Simulation summary

1. ordered Na₀.₅Li₀.₅NbO₃ (R3, no. 146): PET-OMAD-S (machine-learned potential) cell volume per atom 11.9 Å^3/atom
2. chalcopyrite N₂NaP (I4̄2d, no. 122), biaxially strained by +4.5% in the (001) plane: PET-OMAD-S (machine-learned potential) cell volume per atom 11.3 Å^3/atom; vs measured: unstrained N2NaP (I-42d): volume = 10.78 Å³/atom (diffraction)